Computed values

* Ge2N2O [Cc], +1% uniaxial strain along [010], other dimensions held: optB86b-vdW electron effective mass 0.31 m_0
* CoAgCu2 [P6/mmm]: MACE-MPA-0 (machine-learned potential) Hill shear modulus 34.37 GPa, Young's modulus E in the Hill approximation 91.24 GPa, elastic constant C11 158.4 GPa, elastic constant C12 87.93 GPa, elastic constant C13 44.76 GPa, elastic constant C33 134.4 GPa
* SnF2 [P41212], started as P41212: PBE volume 19.4 Å3/atom; vs measured: SnF2 (P212121): volume 18.11 Å³/atom (diffraction)
* PtS2, sheet: SCAN ionisation energy 6.68 eV
* CdPSe3, sheet, +1% biaxial strain in its plane: PBEsol ionisation energy 5.64 eV
* alpha-B2O3 [P3121]: MACE-MPA-0 (machine-learned potential) volume 10.2 Å3/atom; vs measured: volume 9.05 Å³/atom (diffraction)
* rock-salt AgCl, +2.4% biaxial strain in the (111) plane, other dimensions held: PBEsol (remark: without LO-TO splitting) maximum zone-center phonon frequency (no LO-TO splitting) 96 cm^-1; vs measured: unstrained AgCl (Fm-3m): highest zone-centre phonon 105 cm⁻¹ (290 K, far-infrared reflection)
* ScFe3Co8Ga4 [R-3m]: PBE net magnetization 0.94 μB per atom
* LiAuO2 [C2/c]: PBE volume 13.6 Å3/atom
* CSi3 [P3m1], -0.5% uniaxial strain along [0001]: PBEsol computed band gap 0.00 eV
* HfTi6N7 [C2/m], -2.4% uniaxial strain along [001]: GFN1-xTB (tight binding) E_strained − E_unstrained 4.490 meV atom⁻¹, stress along the uniaxial loading direction (positive for tension) -6.755 GPa
* Al8C4S3O [R3m], +0.5% biaxial strain in the (0001) plane: PBEsol computed lowest direct bandgap 0.309 eV
* ordered SnS1.75Se0.25 [R3m]: HSEsol computed lowest direct bandgap 1.687 eV
* NbMo2 [Fmmm]: r2SCAN DOS within ~0.2 eV of E_F 0.490 states/eV per atom, average Fermi velocity 8.074 10⁵ m/s
* NaLiTaVO6 [R3], +1.2% biaxial strain in the (11-20) plane: PBE orientationally averaged effective hole mass (harmonic average) 2.557 m_0
* Ga8P3NAs4 [R3m], +1.5% biaxial strain in the (0001) plane, other dimensions held: PBEsol E_strained − E_unstrained 5.392 meV atom⁻¹, ⟨σ_∥⟩ (tension positive) 2.769 GPa
* InPO3 [R3m], +1.5% uniaxial strain along [11-20]: HSE06@PBE computed band gap 1.89 eV
* defect chalcopyrite ZnIn2Te4, +0.8% biaxial strain in the (001) plane: PET-MAD-S 1.6 (machine-learned potential) E_strained − E_unstrained 0.569 meV atom⁻¹, ⟨σ_∥⟩ (tension positive) 0.329 GPa
* Cs2Se [P21/c]: mBJ computed lowest direct bandgap 3.461 eV
* SnC3O8 [C2]: PBEsol mean distance d_avg of the 4 nearest atoms from the Sn site 2.011 Å
* defect chalcopyrite ZnGa2Se4: PBEsol (remark: without LO-TO splitting) maximum zone-center phonon frequency (no LO-TO splitting) 254 cm^-1; vs measured: highest zone-centre phonon 259 cm⁻¹ (room-temperature Raman)
* zinc-blende GaSb [F-43m]: HSE06 computed band gap 0.72 eV; vs measured: band gap 0.68 eV (sphalerite, 298 K)
* tetrataenite (NiFe): r2SCAN DOS within ~0.2 eV of E_F 0.545 states/eV per atom, average Fermi velocity 5.677 10⁵ m/s, spin polarisation of the electronic states near the Fermi level -52.38 %, largest on-site spin moment 2.870 Bohr magnetons; vs measured: Fe0.5Ni0.5 (alloy, Fm-3m): ordered moment 2.54 μB (single crystal, for Fe, 300 K, disordered, neutron scattering)
* LaScO3 [P3m1]: PBE (remark: doubtful: the cell is unstable against strain in DFT) elastic constant C11 181.8 GPa, elastic constant C12 135.2 GPa, elastic constant C13 63.69 GPa, elastic constant C33 110.5 GPa, elastic constant C44 54.18 GPa
* beta-Sn3N4 [P63/m], started as P63: HSEsol computed lowest direct bandgap 1.296 eV; vs measured: Sn3N4 (Fd-3m): band gap 1.6 eV (powder, soft X-ray absorption and emission spectroscopy)
* Na3AuBr4 [I4/mmm]: PBE computed band gap 0.44 eV
* orthorhombic ZnSiN2, -3% uniaxial strain along [001]: PBEsol orientationally averaged effective hole mass (harmonic average) 1.046 m_0, E_strained − E_unstrained 11.72 meV atom⁻¹, stress along the uniaxial loading direction (positive for tension) -11.62 GPa
* PtPdS4, sheet, +1.5% biaxial strain in its plane: PBE0@PBE computed lowest direct bandgap 2.430 eV
* ordered Cd0.25Zn0.75O [Amm2], -0.5% biaxial strain in the (001) plane: PBE volume 13.5 Å3/atom
* tetragonal PbTiO3 [P4mm]: PBEsol Hill shear modulus 46.73 GPa, Young's modulus E in the Hill approximation 117.6 GPa, elastic constant C11 250.1 GPa, elastic constant C12 104.4 GPa, elastic constant C13 75.17 GPa, elastic constant C33 51.54 GPa; vs measured: Young's modulus 81 GPa (298 K), C11 235 GPa (single crystal, Brillouin scattering), C12 90 GPa (tetragonal), C13 70 GPa (tetragonal), C33 60 GPa (single crystal, Brillouin scattering)
* TiVCN [R3m]: r2SCAN DOS within ~0.2 eV of E_F 0.414 states/eV per atom, average Fermi velocity 4.327 10⁵ m/s
* Mo5Ag [P2/m], +2% uniaxial strain along [001]: PBE longest center-to-vertex distance in the Ag coordination polyhedron 3.421 Å, average transverse strain -0.704 %